Compound & Space group & Case & Theory & Remark & Result & measured \\
\hline
α-GeTe & R3m & - & r2SCAN & - & volume per atom 28 Å³ per atom & GeTe (Fm-3m): volume = 27.16 Å³/atom (diffraction) \\
TaRuCo2 & P4/mmm & +4.5% shear strain between [001] and [110] & LAK & - & average DOS within approximately ±0.2 eV of the Fermi level 0.846 states/eV per atom; average Fermi velocity 3.368 10⁵ m/s; total energy per atom referenced to zero strain 14.50 meV per atom; shear stress 7.795 GPa & - \\
Co$_4$Hf$_4$Ge$_7$ & I4/mmm & (001)-plane biaxial strain: +1% & PBE & - & total energy per atom referenced to zero strain 3.336 meV per atom; average in-plane stress (tensile positive) 3.479 GPa & - \\
wurtzite mercury telluride & - & in the CdTe lattice & MACE-MPA-0 (machine-learned potential) & without LO-TO splitting & highest-frequency Γ mode without LO–TO splitting 122 cm-1 & HgTe (zinc blende, F-43m): highest zone-centre phonon = 116 cm⁻¹ (film, 1.5 K, resonant Raman scattering) \\
lithium iodide & Fm$\bar{3}$m & - & PBE0 & - & calculated direct band gap 6.141 eV & band gap = 6.1 eV (rock salt, mostly low-temperature values) \\
GaIn2BN4 & Cm & at 2 GPa & PET-OMAD-S (machine-learned potential) & - & volume per atom 12 Å³ per atom & - \\
ruthenium tetroxide & C2/c & uniaxial strain ε = +1.6% along [001] & r2SCAN+D3(BJ) & - & volume per atom 15 Å³ per atom & - \\
Sn$_4$Ge$_2$Se$_3$Te$_3$ & P3m1 & - & PBE & doubtful: it includes the strain energy of another functional's geometry & formation enthalpy -0.3 eV/atom & - \\
Tl$_2$SbBi & P4/mmm & - & vdW-DF2 & doubtful & average Fermi velocity 6.762 10⁵ m/s & - \\
InGaSeTe & - & sheet, +1.2% biaxial strain in its plane & AM05 & - & electron effective mass m* 0.17 m_0 & - \\
GeSi$_2$O$_6$ & C2 & - & vdW-DF-cx & - & calculated direct band gap 4.470 eV & - \\
bismuth oxytelluride & I4/mmm & - & rSCAN & doubtful: it includes the strain energy of another functional's geometry & formation enthalpy -0.9 eV/atom & - \\
SnGeSi$_2$O$_8$ & P1 & (001)-plane biaxial strain: +1% & HSE06@PBE & - & calculated direct band gap 4.902 eV & - \\
Mo$_2$Ir & Fm$\bar{3}$m & - & LDA & - & average DOS within approximately ±0.2 eV of the Fermi level 0.976 states/eV per atom; average Fermi velocity 3.825 10⁵ m/s & - \\
Sn$_5$C$_3$ & Pmm2 & - & PET-MAD-S 1.6 (machine-learned potential) & without LO-TO splitting & highest-frequency Γ mode without LO–TO splitting 592 cm-1 & - \\
SnPt$_2$Te$_6$ & P$\bar{3}$m1 & uniaxial strain ε = -0.8% along [0001] & PBE+D3(BJ) & - & average strain perpendicular to the loading direction 0.214 % & - \\
Pb$_2$SSe & - & freestanding sheet, strained -1.5% along both in-plane axes & PBE0@PBE & - & calculated direct band gap 2.213 eV & - \\
diiron carbide & Pnnm & - & PBEsol & - & volume per atom 9 Å³ per atom & - \\
GeSiN2O & P21 & +1.5% biaxial strain in the (100) plane & PBE & - & d$_{max}$ from Ge to its first coordination shell 1.856 angstrom; out-of-plane strain ε$_⊥$ for the (100) orientation -0.808 % & - \\
molybdenum mononitride & P6$_3$/mmc & (0001)-plane biaxial strain: +2% & r2SCAN & - & lowest Γ-point phonon frequency excluding acoustic modes (imaginary reported as negative) 111.1 cm-1 & - \\
MoSSe & P6$_3$mc & - & PBE0@PBE & - & calculated direct band gap 2.783 eV & - \\
Ni$_2$GeSi & P2$_1$ & (001)-plane biaxial strain: -0.5% & PBEsol & - & unit-cell edge length a 4.558 angstrom; lattice parameter b 4.504 angstrom; c-axis lattice parameter 4.636 angstrom; mass density 7.612 g/cm^3; mean nearest-neighbour (NN) spacing 2.357 angstrom; shortest Si–X distance (X in the first shell) 2.331 angstrom & - \\
HfNiSi$_2$ & Pmma & - & PBEsol & doubtful: it includes the strain energy of another functional's geometry & formation enthalpy -0.5 eV/atom & - \\
ZrSn$_3$S$_6$Te$_2$ & Cm & (001)-plane biaxial strain: +3.6% & PBE & - & volume per atom 29 Å³ per atom & - \\